Computed values

TiSnPtSe6 [P312], at 6 GPa | HSE06 | calculated electronic band gap 0.00 eV
Ag9 Cu1 [C2/m, No. 12], -1% [001] uniaxial strain | optB88-vdW | calculated electronic band gap 0.00 eV
Bi1 S2 Sc5 Se3 Si1 [Cm, No. 8] | TM | calculated electronic band gap 0.00 eV
Ge1 I1 La1 Zn1 [R-3m, No. 166], +1.2% (0001) biaxial strain | HSE06+D3 | calculated electronic band gap 1.08 eV
C14H12F12I2N2 [P-1], at 6 GPa | r2SCAN | calculated electronic band gap 3.99 eV
Ti3N2 [R-3c] | PBEsol | calculated electronic band gap 0.00 eV
Mg2ZnAs2 [Ibam], -1.5% uniaxial strain along [001] | HSE06 | calculated electronic band gap 0.41 eV
S1 Zn1 [P63mc, No. 186], at 2.5 GPa | r2SCAN | calculated electronic band gap 2.87 eV; vs experiment: S1 Zn1 (phase not stated) at ambient pressure: band gap = 3.68 eV (300 K)
Hf1 N4 Ti2 V1 [Cm, No. 8] | HSE06 | calculated electronic band gap 0.00 eV
C22H14N2 [P21/c] | r2SCAN+D3(BJ)-ATM | calculated electronic band gap 2.29 eV
antifluorite Mg2Ge [Fm-3m], -1% uniaxial strain along [001] | HSE06 | calculated electronic band gap 0.46 eV; vs experiment: unstrained Mg2Ge (CaF2 type, Fm-3m): band gap = 0.57 eV (indirect, optical)
Ag2 Cu2 Ir3 [I4mm, No. 107] | PBEsol | calculated electronic band gap 0.00 eV
N1 Pb1 Sc1 Ti1 [P-3m1, No. 164], fixed ScTiSnN cell | HSE06 | calculated electronic band gap 0.00 eV
Mo2GaC MAX phase, +1.5% [11-20] uniaxial strain | optB86b-vdW | calculated electronic band gap 0.00 eV; vs experiment: unstrained Mo2GaC (P63/mmc): band gap = 0 eV (a metal, no gap)
La1 Ni1 [P63/mmc, No. 194] | HSE06 | calculated electronic band gap 0.00 eV; vs experiment: La1 Ni1 (Cmcm): band gap = 0 eV (a metal, no gap)
Au3 Co3 Fe1 [Cm, No. 8], +1.5% [100] uniaxial strain | HSE06 | calculated electronic band gap 0.00 eV